Simulation summary

We ran PET-OMAD-S (machine-learned potential) on HgSn₂Pb₂S₅ (Cm) and found that its mean atomic volume is 24.4 A^3/atom. We ran r2SCAN on Pt6Cu2Zn (Fmmm) and found that its mean atomic volume is 14.2 A^3/atom. We ran PBEsol on ZnPt₂Rh (R3̄m) and found that its mean atomic volume is 14.2 A^3/atom. When Cu₂AgLiBa₂As₄ (P4̄m2) is calculated with PBEsol, the mean atomic volume is 20.3 A^3/atom. When Cu₉Ag (Cmmm) is calculated with EAM (force field), the mean atomic volume is 12.4 A^3/atom. When Hf2SnSiO8 (Imm2) is calculated with r2SCAN, the mean atomic volume is 11.2 A^3/atom. We ran GFN1-xTB (tight binding) on AlGa₃As₃Sb (Cm) and found that its mean atomic volume is 24.6 A^3/atom. We ran PBEsol on Hf₂ScN₃ (P3̄m1) and found that its mean atomic volume is 11.3 A^3/atom. We ran r²SCAN+D3(BJ) on GeGaSbSe (P3m1) and found that its mean atomic volume is 27.3 A^3/atom. When In₃Pt₂Y₂ (C2/m) is calculated with PET-MAD-S 1.6 (machine-learned potential), the mean atomic volume is 22.2 A^3/atom. We ran HSE06 on Cd₃Mg₂S₄Te (R3m) and found that its mean atomic volume is 26.4 A^3/atom. When Ga-III (I4/mmm) is calculated with LDA, the mean atomic volume is 17.1 A^3/atom. Experiment gives Ga (Cmcm) a volume of 18.68 Å³/atom (257 K, diffraction). We ran r2SCAN on MgAg2SiTe2S2 (C2) and found that its mean atomic volume is 26.0 A^3/atom. We ran SG4 on Sr4AlGa5 (Amm2) and found that its mean atomic volume is 27.5 A^3/atom. We ran PBEsol+D3(BJ) on GaAlIn₂SSe₃ (Pm) and found that its mean atomic volume is 24.9 A^3/atom. When CdZnLi₂As₂ (P4̄m2) is calculated with PBEsol, the mean atomic volume is 18.6 A^3/atom. We ran r2SCAN on ZnRhSc₂ (Fm3̄m) and found that its mean atomic volume is 17.5 A^3/atom. When Mo₅W₂Nb (I4/mmm) is calculated with TM, the mean atomic volume is 15.9 A^3/atom. When Nb2Te (C2/m) is calculated with PBEsol, the mean atomic volume is 20.2 A^3/atom. When AlAu₂Ti (Fm3̄m) is calculated with PBEsol, the mean atomic volume is 16.2 A^3/atom. When TaS₂H (R3m) is calculated with r²SCAN+D3(BJ), the mean atomic volume is 15.0 A^3/atom. We ran MACE-MPA-0+D3(BJ) (machine-learned potential) on MoWSSe₃ (P2₁/m) and found that its mean atomic volume is 20.0 A^3/atom. When Ag₂Au₃ (P4/m) is calculated with EAM (force field), the mean atomic volume is 16.8 A^3/atom. We ran r²SCAN+rVV10 on TaHf₂Se₆ (R3̄) and found that its mean atomic volume is 24.0 A^3/atom.